Calculated properties

With DFT (PBEsol), we obtain for tetragonal AgNaCl2(110) surface (P4/mmm) (d_slab = 11.0 Å) an E_vac − E_CBM of 3.71 eV.
With DFT-LDA, we obtain for orthorhombic Ta2O5(110) surface (Cmmm) (d_slab = 11.1 Å) (remark: doubtful: it includes the strain energy of another functional's geometry) a γ_surf of 0.86 J/m^2.
Calculations on tetragonal Ca3BN3(110) surface (P4/mmm) (d_slab = 7.5 Å) with HSE06@PBE yield an ionization energy of 3.59 eV.
With r²SCAN+D3(BJ), we obtain for monoclinic Al4PAs3 (Cm) a calculated energy gap of 1.77 eV.
Calculations on 3C-GaP(110) surface (d_slab = 5.8 Å) with DFT-LDA yield an ionization energy of 5.51 eV. Experimentally, the (110) surface of GaP (F-43m) has an ionisation energy of 5.98 eV (single crystal, (110) face, 1x1 surface).
Calculations on a sheet of PbGeCTe (P3m1) (2 layers) with DFT (PBE) (remark: doubtful) yield a workfunction of 4.10 eV.
Calculations on a Sn substitutional on In (Sn_{In}) in rhombohedral Ti2InLiO6 (R3) (1 out of 4) with DFT (PBEsol) yield a lattice parameter along the a axis of 5.110 angstrom, a cell parameter along the c axis of 14.30 angstrom, a mean distance between the dopant and its 6 nearest neighbours of 2.150 angstrom and a volume change per atom of 0.198 %.
With RPBE, we obtain for B19 AuTi martensite(110) surface (d_slab = 4.9 Å) a density of states within about 0.2 eV of the Fermi energy of 1.189 states/eV per atom, a DOS spin polarization near E_F of 13.46 % and a maximum local spin moment of 0.685 μ_B.
Calculations on Al2SbAs (P-4m2) with DFT (PBEsol) yield a lattice parameter along the a axis of 4.188 angstrom and a cell parameter along the c axis of 5.931 angstrom.
With HSE06@PBE, we obtain for the (010) surface of In4GaP4As (Cm) (4.1 Å film) an E_vac − E_CBM of 3.46 eV.
With r2SCAN meta-GGA, we obtain for alpha-AlF3 (R-3c) a lattice parameter along the a axis of 4.874 angstrom and a cell parameter along the c axis of 12.48 angstrom. Experiment gives it a = 4.931, c = 12.446 Å (powder X-ray diffraction).
With DFT (PBEsol), we obtain for the (001) surface of Ru2Al3 (I4/mmm) (7.1 Å film) (remark: doubtful: the k-mesh, or the interpolation on it, may be too coarse) a workfunction of 3.40 eV.